Computed values

HfSn2PtS8 (P3m1, #156) by GW (G₀W₀@HSE06) -> computed minimum direct band gap 2.408 eV, median energy of optical transitions 5.681 eV
tetragonal PbBi2Ta2O9 by MN15-L -> computed minimum direct band gap 3.360 eV
BaCu2S2 (I4/mmm, #139), uniaxial [110] strain of +1.5% by GLLB-SC -> computed minimum direct band gap 2.028 eV [observed: unstrained BaCu2S2 (α, Pnma): band gap 2.3 eV]
LuOF (R-3m) by r²SCAN -> computed minimum direct band gap 5.732 eV
Mg2ZnS2Te (Cmc2_1, #36) by GLLB-SC -> computed minimum direct band gap 4.506 eV
Sn2STe (P4/mmm, #123), with the lattice vectors of Pb2STe by HSE06 -> computed minimum direct band gap 0.253 eV
GeAs2Te4 (R-3m, #166), uniaxial [11-20] strain of -1% by GW (G₀W₀@r2SCAN) (remark: doubtful) -> computed minimum direct band gap 0.332 eV
RbSc5Te8 (C2/m, #12), uniaxial [100] strain of +2% by HSE06 -> computed minimum direct band gap 1.290 eV
GeHfO3 (Pm-3m) by MS-PBEl -> computed minimum direct band gap 1.970 eV
GeSiO4 (Cmmm, #65) by LDA (VWN) -> computed minimum direct band gap 3.013 eV
C10H16N2O2 (P-1, #2), at p = 0.5 GPa by HSE06+D3(BJ) -> computed minimum direct band gap 4.201 eV
yttrium oxyiodide (R-3m, #166), under biaxial strain of +2.4% in the (0001) plane by r2SCAN+D3(BJ) -> computed minimum direct band gap 3.008 eV
TiZr3S4Se4 (P3m1, #156), uniaxial [1-100] strain of +1% by r2SCAN+D3(BJ) -> computed minimum direct band gap 0.607 eV
C5FeO5 (C2/c, #15), at p = 3 GPa by TASK -> computed minimum direct band gap 4.348 eV
PbFI, free-standing 2D crystal by N12-SX -> computed minimum direct band gap 3.708 eV
monoclinic BaBiO3 (C2/m), +3.6% shear strain between [010] and [100] by r²SCAN -> computed minimum direct band gap 1.251 eV
C4H4GaI3N2 (P-1, #2), at p = 4 GPa by GLLB-SC -> computed minimum direct band gap 3.247 eV
RaSb2O6 (P-31m, #162), under biaxial strain of -1.5% in the (0001) plane by r²SCAN -> computed minimum direct band gap 3.982 eV
C2H7N3O2 (P-1, #2), under biaxial strain of -1.2% in the (010) plane by HSE06+D3 -> computed minimum direct band gap 5.190 eV, total energy per atom referenced to zero strain 0.436 meV per atom, average in-plane stress (tensile positive) -0.399 GPa
chalcopyrite zinc silicon phosphide (I-42d, #122), under biaxial strain of -0.8% in the (001) plane by HSE06 -> computed minimum direct band gap 2.096 eV, hole eff. mass (directional harmonic avg.) 0.340 m_0, total energy per atom referenced to zero strain 1.127 meV per atom, average in-plane stress (tensile positive) -1.193 GPa [observed: unstrained ZnSiP2 (I-42d): smallest direct gap 3.03 eV (80 K, thermoreflection), hole mass 0.4 m_e (300 K, Hall effect)]
stibnite antimony trisulfide (Pnma, #62) by LDA -> computed minimum direct band gap 1.141 eV [observed: smallest direct gap 1.72 eV (single crystal, optical absorption)]
Rb2I3BrF2 (I4mm, #107), with the lattice vectors of Cs2I3BrF2 by r²SCAN -> computed minimum direct band gap 1.702 eV
Hg4Zn2SeTe5 (Cm) by HSE06 -> computed minimum direct band gap 0.380 eV
Cd2ScBiO6 (R3, #146) by HSE06 -> computed minimum direct band gap 2.710 eV
Sb2Se2Te (R-3m, #166), ε = +2% along [11-20], all other strain components zero by HSE06+D3 -> computed minimum direct band gap 0.869 eV, total energy per atom referenced to zero strain 2.918 meV per atom, uniaxial tensile stress (negative in compression) 1.549 GPa
As4S2TeSeCl4 (Cm, #8) by LDA -> computed minimum direct band gap 1.054 eV
SnGeSi2O8 (Pm, #6) by evGW0@PBEsol -> computed minimum direct band gap 4.962 eV
CH7P7O4 (Pc, #7), at p = 4.5 GPa by HSEsol -> computed minimum direct band gap 1.864 eV
NaSrRhF6 (P312, #149), under biaxial strain of +1.6% in the (0001) plane by DD-RSH-CAM -> computed minimum direct band gap 9.390 eV
rhombohedral silver bismuth selenide, at p = 1.5 GPa by PBEsol (remark: doubtful: the gap is so narrow that the bands may be crossed or inverted) -> computed minimum direct band gap 0.723 eV
AlGa3O6 (R3, #146), (0001) biaxial strain, ε∥ = +3%, ε⊥ = 0 by LDA -> computed minimum direct band gap 2.794 eV [observed: Al0.5Ga1.5O3 (alloy, monoclinic beta, C2/m): band gap 5.15 eV (film, XPS energy loss onset)]
CB4Cl6O (R3m, #160), under +3% shear between [0001] and [11-20] by PBEsol+D3(BJ) -> computed minimum direct band gap 4.077 eV